First-principles data

compound  space group  system  theory  remark  result  experiment
Mn3SnN  Pm-3m  cell parameters taken from Mn3GaN  HSE06  doubtful: the run may have ended in a false, metastable or unconverged electronic or spin state  magnetic moment per atom 0.45 Bohr magnetons per atom  unstrained Mn3SnN (perovskite, Pm-3m): saturation moment per atom 0.396 μB (ferromagnetic, per Mn atom)
orthorhombic BaTiO3  -  -2.4% biaxial strain parallel to (001)  PBE  -  theoretical minimum direct band gap 2.380 eV  unstrained BaTiO3 (tetragonal, P4mm): smallest direct gap 3.05 eV (single crystal, 298 K, from k^2 extrapolation, optical absorption edge)
Ge5Sn7  P3m1  -  PBE  -  atomic volume 31.3 Å³ per atom  -
KF  Fm-3m  -  PBE  -  atomic volume 19.9 Å³ per atom  volume 19.11 Å³/atom (diffraction)
L12 MgAg3  -  -  EAM (force field)  -  atomic volume 18.2 Å³ per atom  volume 17.34 Å³/atom (diffraction)
Ga2AlSbN2As2  P3m1  -  PBE  -  ΔHf -0.05 eV atom⁻¹  -
Ge3Si3N8  R-3m  -  PBEsol  -  lattice constant a 5.633 Å; c-axis lattice parameter 13.88 Å; crystallographic density Dx 5.412 g/cm3; mean nearest-neighbour (NN) spacing 1.884 Å  -
Co3AlC  Pm-3m  on the lattice of Co3SnC  PBE  -  mean nearest-neighbour (NN) spacing 2.079 Å; average of the 12 shortest interatomic distances from the Al site 2.716 Å  -
LaPtAl3  I4mm  -  rev-vdW-DF2  -  ΔHf -0.87 eV atom⁻¹  -
Hf2Ir3Pt3B2  P4mm  -  r2SCAN  -  atomic volume 14.8 Å³ per atom  -
delta-WN  -  -0.75% uniaxial strain parallel to [11-20]  MACE-MPA-0 (machine-learned potential)  -  E_strain 0.972 meV atom⁻¹; tension-positive uniaxial stress -4.269 GPa  -
MnFe2Au  Pmm2  -  LDA (VWN)  not the ground state  DOS near EF (about ±0.2 eV) 1.046 states/eV per atom; Fermi-surface average of vF 2.400 10⁵ m/s; spin polarization near the Fermi level -35.54 %; maximum spin magnetic moment on a single atom 3.221 μB  -
In2AlSb3  P-3m1  -  r2SCAN+SOC  -  atomic volume 26.6 Å³ per atom  -
HfSnTe2Se2  C2  +1.5% uniaxial strain along [100]  PBE  -  CBM effective mass 0.59 m₀  -
PbF4  I4/mmm  P = 8 GPa  PBEsol+D3(BJ)  -  atomic volume 12.2 Å³ per atom  PbF4 (I4/mmm) at ambient pressure: volume 14.48 Å³/atom (diffraction)
corundum-type In2O3  -  -  HSE03  -  theoretical energy band gap 2.20 eV  band gap 3.0 eV (corundum type, approximate)
InAl2GaSe6  Cm  -  SevenNet-0 (machine-learned potential)  doubtful: it relaxed to a cell whose proportions differ from the given one's by over 8%  ΔHf -0.66 eV atom⁻¹  -
TiWCN  R3m  -  LDA  -  atomic volume 9.7 Å³ per atom  -
ZnS  P63mc  ε = +1.5% along [0001], all other strain components zero  PBEsol  -  E_strain 1.605 meV atom⁻¹; tension-positive uniaxial stress 2.102 GPa  -
WMoSe2Te2  P-6m2  -  rVV10  doubtful  direction-averaged hole mass mh (harmonic mean) 1.000 m₀  -
HfZrTa2Te8  P2/m  -  r2SCAN+D3(BJ)  -  DOS near EF (about ±0.4 eV) 0.425 states/eV per atom  -
Sr2LaRuO6  R-3  +1.5% biaxial strain parallel to (11-20)  vdW-DF  doubtful  direction-averaged hole mass mh (harmonic mean) 3.363 m₀  -
IrBiS  Pmn21  -  r2SCAN+rVV10  doubtful: it includes the strain energy of another functional's geometry  ΔHf -0.34 eV atom⁻¹  -
Pt2NiAg2Cu7  Pmmm  -  EAM (force field)  without LO-TO splitting  highest-frequency Γ mode without LO–TO splitting 249 cm⁻¹  -